PBE0@PBE gives PbSnBr4 (space group C2/m) a calculated band-gap energy of 3.58 eV.

DFT (LDA) gives CoFe2 (space group Cmmm) a calculated band-gap energy of 0.00 eV.

HSE06@PBE gives a (11-20) film of CdZnTe2 (thickness ≈ 9 Å, indexed as {110} in the underlying cubic cell, S substituted for the outermost Te) a calculated band-gap energy of 2.15 eV.

DFT-r2SCAN gives MgSb2O6 (space group P42/mnm) a calculated band-gap energy of 2.12 eV. When it is measured, the optical gap is 4.3 eV (powder, optical).